Computed values

Compound & Space group & lab value & Theory & Volume [Å^3/atom] \\
\hline
GeSi3 & Imm2 & - & PBEsol & 20.6 \\
Ti2Ni2GeSi & Pmn21 & - & PBEsol & 13.3 \\
ilmenite nickel titanate & R-3, no. 148 & volume 10.08 Å³/atom (diffraction) & rigid-ion Morse (force field) & 10.4 \\
orthorhombic Al$_{3}$GaAs$_{2}$Sb$_{2}$ & Pmm2, no. 25 & - & PBEsol & 25.9 \\
monoclinic Mg$_{4}$ZnHg$_{3}$Se$_{2}$Te$_{6}$ & Cm, no. 8 & - & MACE-MPA-0 (machine-learned potential) & 33.2 \\
rhombohedral GaIn$_{3}$O$_{6}$ & R3, no. 146 & - & MACE-MPA-0+D3(BJ) (machine-learned potential) & 12.1 \\
hexagonal CaZn$_{5}$ & P6/mmm, no. 191 & - & MACE-MPA-0 (machine-learned potential) & 17.7 \\
triclinic Zr$_{2}$HfTiO$_{8}$ & P1, no. 1 & - & LDA & 10.8 \\